First-principles data

r2SCAN gives Ru3NiPt2Al6 intermetallic (Cmmm, #65) a ΔE_f of -0.92 eV/atom. PBE predicts that Pt3Si2 (platinum silicide) (Cmcm, #63) has a density ρ of 13.92 g/cm^3, a mean NN distance of 2.503 Å, a lattice constant a of 3.298 Å, a unit-cell parameter b of 12.20 Å, a lattice parameter c of 7.612 Å and an avg. distance from Si to its 7 NNs of 2.545 Å. In experiments on MgZn2O3 (alloy, P63mc), the band gap is 3.99 eV (film, optical transmission). PBE predicts that Al substituting for Zn (site 2 of 2) in MgZn2O3 (magnesium zinc oxide) (Cmc21, #36) (1 in 8) has a calculated largest energy gap near the Fermi level of 1.536 eV and a calculated energy of the lowest unoccupied state relative to the highest occupied state of 0.000 eV. PBEsol gives Mg3Se2Te (P-3m1, #164) a lattice constant a of 3.964 Å and a lattice parameter c of 9.710 Å. PBEsol gives V substituting for W in Li2ZrWO6 (R3) (1 in 4) a lattice constant a of 5.150 Å, a lattice parameter c of 13.84 Å, a mean dopant–neighbour distance over the 6 closest atoms of 1.895 Å and an atomic volume change ΔΩ/Ω_0 of -0.756 %. PBE0@PBE gives a sheet of litharge (PbO) (2 layers) an ionization energy of 5.36 eV. PBE predicts that a neutral C-on-Si antisite defect (site 3 of 3) in SnSiC2 (P3m1, #156) (36-atom cell, from the pure elements) (remark: doubtful: it includes the strain energy of another functional's geometry) has an E_form of 4.62 eV. RPBE gives the (100) surface of ZrCuSi2 (zirconium copper silicide) (P4/nmm, #129) (3.7 Å film) a N(E) within ~0.2 eV of E_F of 0.656 states/eV per atom.